We ran DFT-PBEsol on H4NF (space group P63mc) and found that its computed Eg (direct) is 6.329 eV.
We ran DFT-r2SCAN on BeZn3S4 (beryllium zinc sulfide) (space group P3m1) ((11-20)-plane biaxial strain: -2%) and found that its computed Eg (direct) is 3.322 eV.
We ran GW (G₀W₀@PBE) on ordered Sn0.5Si0.5O2 (space group Cmmm) ((100)-plane biaxial strain: +1.6%) and found that its computed Eg (direct) is 3.323 eV.
When ordered InGa0.5Al0.5S3 (space group P-6m2) (at a pressure of 4 GPa) is calculated with PBE0@PBE, the computed Eg (direct) is 2.333 eV.
When Al3B5N8 (space group Pm) is calculated with PBE+D3(BJ), the computed Eg (direct) is 2.076 eV.
When unstrained ZrO2 (monoclinic, P21/c) is measured, the smallest direct gap is 5.3 eV (electron energy loss spectroscopy). When anatase-type zirconia (-3% equibiaxial strain in (110), other strain components zero) is calculated with DFT-HSE06, the computed Eg (direct) is 5.866 eV.
When Ga2Al5As7 (gallium aluminum arsenide) (space group C2) ((100)-plane biaxial strain: -3%) is calculated with PBE0@PBE, the computed Eg (direct) is 3.030 eV.
When GeSc2Se2Te2 (space group Imm2) is calculated with PBE+SOC (remark: doubtful: the gap is so narrow that the bands may be crossed or inverted), the computed Eg (direct) is 0.060 eV.
In experiments on unstrained LiNbO3 (R3c), the smallest direct gap is 4.12 eV (optical absorption). When ferroelectric LiNbO3 (space group R3c) (+0.75% biaxial strain in the (0001) plane) is calculated with DFT-HSE06, the computed Eg (direct) is 4.915 eV.
We ran PBE0@PBE on ordered Ga0.5Al0.5N (space group P3m1) and found that its computed Eg (direct) is 5.062 eV.
When Mg2CdZn3Se6 (magnesium cadmium zinc selenide) (space group P3m1) ((11-20)-plane biaxial strain: -1%) is calculated with PBE0@PBE, the computed Eg (direct) is 2.805 eV.
As measured, Si3N4 (Fd-3m) has a band gap of 5.05 eV. When β-silicon nitride is calculated with HSE06+D3(BJ), the computed Eg (direct) is 5.913 eV.
We ran HSE06@PBE on ordered Li0.5Na0.5TaO3 (space group P4/mmm) and found that its computed Eg (direct) is 4.190 eV.
We ran DFT-PBEsol on zinc aluminate spinel and found that its computed Eg (direct) is 3.740 eV.
We ran HSE06@PBE on GaAlSe3 (gallium aluminum selenide) (space group C2/m) and found that its computed Eg (direct) is 0.878 eV.
We ran HSE06@PBE on GaB5N6 (space group P-62m) (-2.4% biaxial strain in the (11-20) plane) and found that its computed Eg (direct) is 5.285 eV.
Experimentally, Ga0.25Al0.75N (alloy, wurtzite, P63mc) has a band gap of 5.25 eV (film, 300 K, deep-UV photoluminescence). When ordered Ga0.25Al0.75N (space group Pm) ((001)-plane biaxial strain: +1.5%) is calculated with DFT (LDA), the computed Eg (direct) is 3.373 eV.
When unstrained SiO2 (P42/mnm) is measured, the optical gap is 8.75 eV (single crystal, 290 K, optical absorption threshold). When silica (space group I4/mmm) (-1% uniaxial deformation along [100]) is calculated with HSE06@PBE, the computed Eg (direct) is 7.191 eV.
When ordered W0.25Mo0.75S2 (space group Pmm2) is calculated with DFT-HSE06, the computed Eg (direct) is 2.036 eV.
We ran HSE06@PBE on K2PbSnO3 (potassium lead tin oxide) (space group C2) (+2% equibiaxial strain in (001), other strain components zero) (remark: doubtful: the step to a band edge, which was taken from another method's bands, may not hold here) and found that its computed Eg (direct) is 1.977 eV.
When AgCuAl2S4 (silver copper aluminum sulfide) (space group I-4) (in the unit cell of AgCuGa2S4) is calculated with HSE03, the computed Eg (direct) is 2.602 eV.
We ran DFT-PBE on lithium aluminum telluride (space group R-3m) (remark: doubtful: the gap is so narrow that the bands may be crossed or inverted) and found that its computed Eg (direct) is 0.619 eV.
We ran PBEsol+D3(BJ) on alpha-SnCN2H5I3 (space group Amm2) (uniaxial ε_[010] = +3%, ε⊥ = 0) and found that its computed Eg (direct) is 0.777 eV.
When HfNiSi (hafnium nickel silicide) (space group F-43m) (at a pressure of 16 GPa) is calculated with GW (G₀W₀@PBE), the computed Eg (direct) is 1.829 eV.